DFT results

Crystal; Space group; Case; Functional; Theoretical band gap E_g [eV]; observed
palladium arsenide Pd₃As; No. 82; -; DFT (LDA); 0.00; -
NiPd intermetallic; No. 166; -; DFT (PBE); 0.00; -
Ge3Si5; Pm; -; DFT (LDA); 0.31; -
TaNb₂WRu₂ intermetallic; No. 99; (110) in-plane biaxial strain of +1.5%; TPSS; 0.00; -
SnOS; No. 198; -; optB88-vdW; 0.00; -
gallium scandium nitride GaSc₅N₆; No. 187; +3% axial strain along [0001] at fixed cross-section; DFT (LDA); 0.91; -
WS2; P63/mmc; -1% biaxial strain in the (0001) plane; GW (G0W0@PBEsol); 1.36; unstrained WS2 (2H, P63/mmc): band gap = 1.35 eV (bulk)
MgZnGeSb2; P-6m2; at 0.5 GPa; DFT (PBEsol); 0.00; -
copper gallium tungsten oxide CuGaW₂O₈; No. 3; ε_[001] = -1.2%, uniaxial; DFT (r2SCAN); 0.72; -
CsCl-type CsI; Pm-3m; at 4.5 GPa; HSE06@PBE; 4.72; CsI (Pm-3m) at ambient pressure: band gap = 6.2 eV
wurtzite GaN; P63mc; +0.8% biaxial strain in the (10-10) plane; DFT (r2SCAN); 1.97; unstrained GaN (hexagonal, P63mc): band gap = 3.4 eV
wurtzite aluminium arsenide; No. 186; ε_[112̄0] = -3.6%, uniaxial; DFT (PBEsol); 1.28; unstrained AlAs (F-43m): band gap = 2.2 eV (298 K)
Nb₈AsP₇; No. 5; [100], [010] shear strain component = +3%; DFT (PBE); 0.00; -
SrGeSe₃; No. 155; -; DFT (PBEsol); 0.00; -
tungsten molybdenum sulfide WMoS₄; No. 187; (0001) in-plane biaxial strain of +3%; optB88-vdW; 0.40; unstrained WMoS4 (alloy, P63/mmc): band gap = 1.4 eV (photoluminescence at ambient conditions)
HCoO₂; No. 63; -; LDA+U; 1.35; -
Cs₂Sn₂Cl₃Br₃; No. 115; -; HSE06@PBE; 0.80; CsSnCl1.5Br1.5 (alloy, Pm-3m): band gap = 2.26 eV (diffuse reflectance)
Cd₂HgS₂Se; No. 156; -; HSE03; 0.77; -
Ti6InAlC2; P4/mmm; +4.5% shear strain between [001] and [100]; DFT (PBEsol); 0.00; -
KNaI2; R-3m; +3% biaxial strain in the (0001) plane; DFT (PBEsol); 3.51; -
dicalcium nitride hydride (Ca₂NH); No. 187; at 6 GPa; HSE06@PBE; 2.35; -
bismuth tellurium chloride (BiTeCl); No. 186; +4.5% (0001) biaxial strain, out-of-plane dimension fixed; DFT (LDA); 0.91; BiTeCl (P63mc): band gap = 0.77 eV (an absorption edge that doping may raise slightly, at 5 K, by infrared transmission, on thin flakes)
β-disodium disulfide; No. 194; ε_[0001] = +0.5%, uniaxial; DFT (PBE); 1.23; -
As₄SeS; No. 164; -; r2SCAN+D3(BJ); 0.00; -
MgZnSi₂O₆; No. 146; -; hybrid DFT (HSE06); 6.65; -
PtZnAl₄ intermetallic; No. 97; +1.6% axial strain along [001] at fixed cross-section; DFT (LDA); 0.00; -
WMoO6; Cmm2; started as Cmm2 (form 1); PBE0@PBE; 3.33; -
magnesium bismuth titanium oxide MgBi₂TiO₆; No. 146; -; HSE03; 3.62; -
lithium silver chloride Li₅AgCl₆; No. 12; +2% (010) biaxial strain, out-of-plane dimension fixed; vdW-DF-C09; 3.83; -
aluminum indium gallium oxide Al₂InGaO₆; No. 164; ε_[0001] = +0.75%, uniaxial; PBE0@PBE; 5.29; -
GeSiO₄; No. 65; ε_[100] = -2%, uniaxial; GW (G0W0@PBE); 5.69; -
tungsten molybdenum oxide W₃MoO₁₂; No. 75; ε_[001] = -1%, uniaxial; PBE0@PBE; 2.91; -